PBEsol predicts that CuAu-ordered GaInP₂ ((001) in-plane biaxial strain of +2.4%, no out-of-plane cell relaxation) (remark: without LO-TO splitting) has an ω_max(Γ) of 316 cm⁻¹. When unstrained GaInP2 (alloy, F-43m) is measured, the highest zone-centre phonon is 372 cm⁻¹ (infrared transmission).
HSE06 gives MgZn₃Se₂Te₂ (P3m1) a calculated Eg^dir of 1.746 eV.
revPBE predicts that MgCdZnO3 (P3m1) has an electron band mass of 0.16 mₑ.
revPBE predicts that AuCu3-type ScPd₃ has a volume of 16 Å^3/atom. In the lab, ScPd3 (Pm-3m) shows a volume of 15.50 Å³/atom (diffraction).
PBEsol predicts that Pt₂SeTe₃ (P-1) has a calculated Eg of 0.0 eV.
SCAN gives Pb₂NbSnO₆ (I4mm) a density of states within about 0.2 eV of the Fermi energy of 0.462 states/eV per atom.
PET-OMat-S+D3(BJ) (machine-learned potential) predicts that Bi₂TeSe (P3m1) (biaxial ε∥ = +2%, (0001) plane) has an energy relative to the unstrained structure of 4.173 meV atom⁻¹ and an average in-plane normal stress (+ tensile, − compressive) of 1.033 GPa.
r²SCAN+rVV10 predicts that WMoO₆ (P2₁/m) (remark: doubtful: it includes the strain energy of another functional's geometry) has a formation enthalpy of -2.2 eV per atom.
MACE-MPA-0 (machine-learned potential) gives β-AgBiSe₂ (-1.5% [0001] uniaxial strain) an energy relative to the unstrained structure of 0.742 meV atom⁻¹ and a uniaxial stress σ (positive in tension) of -0.621 GPa.
PBEsol predicts that Na₂PdF₆ (Fm-3m) has a volume of 13 Å^3/atom.
PBE predicts that InGaAl₂P₄ (Pm) has a ρ_calc of 3.398 g/cm^3, a mean nearest-neighbour distance of 2.399 angstrom, an a-axis length of 6.517 angstrom, a lattice parameter b of 3.959 angstrom, a unit-cell edge length c of 6.863 angstrom and a conventional-cell β of 90.02 deg.
PBE+D3(BJ) gives SnSiGe₈C₂ (Cm) (biaxial ε∥ = -1.6%, (010) plane) a density of states within about 0.4 eV of the Fermi energy of 0.098 states/eV per atom.
SevenNet-0 (machine-learned potential) gives a sheet of Zn3GeSe4 a formation enthalpy of -0.2 eV per atom.
LDA predicts that Ca₂SbH (P-6m2) (under an applied pressure of 6 GPa) has an electron band mass of 1.20 mₑ.
TPSS predicts that an atomically thin sheet of W₂SSe₃ (in-plane uniaxial ε = +1.6%, ⊥ shortest lattice translation) has a harmonic mean of the directional hole effective masses of 0.443 mₑ and a σ2D (uniaxial, tensile positive) of 1.921 N/m.
PBE predicts that TaCo₆Ge₆ (P6/mmm) (-2% [1-100] uniaxial strain) has a mean transverse strain ε_trans of 0.476 %.
MACE-MPA-0 (machine-learned potential) gives BaAu₂Se₄ (I4₁/a) (remark: doubtful: it relaxed to a cell whose proportions differ from the given one's by over 8%; without LO-TO splitting) an ω_max(Γ) of 208 cm⁻¹.
PBEsol predicts that cubic GaAs has a G_VRH of 43.24 GPa, a Young's modulus (Voigt–Reuss–Hill average) of 107.5 GPa, a C11 of 109.7 GPa, a C12 of 49.57 GPa and a C44 of 55.18 GPa. Measurements on it find a shear modulus of 46.6 GPa, a Young's modulus of 116 GPa, a C11 of 118.8 GPa (single crystal, 300 K), a C12 of 53 GPa and a C44 of 59.4 GPa (at room temperature, on a single crystal).
PBE predicts that Hg₂SeTe (P-4m2) (-1.5% [001] uniaxial strain) (remark: without LO-TO splitting) has an ω_max(Γ) of 138 cm⁻¹.
WC predicts that In2GeSnO7 (Cm) has a calculated Eg of 1.3 eV.
PBE gives AlGaF₆ (R-3) (remark: without LO-TO splitting) an ω_max(Γ) of 652 cm⁻¹.
GW (G0W0@PBE) predicts that cubic antiperovskite Ca₃NP has a calculated Eg^dir of 1.746 eV.
r2SCAN gives an atomically thin sheet of PbFI (under an in-plane biaxial strain of -0.75%) an ionization potential of 6.8 eV.
PET-OMat-S (machine-learned potential) gives ZrVN₂ (Imm2) a bulk modulus of 242 GPa.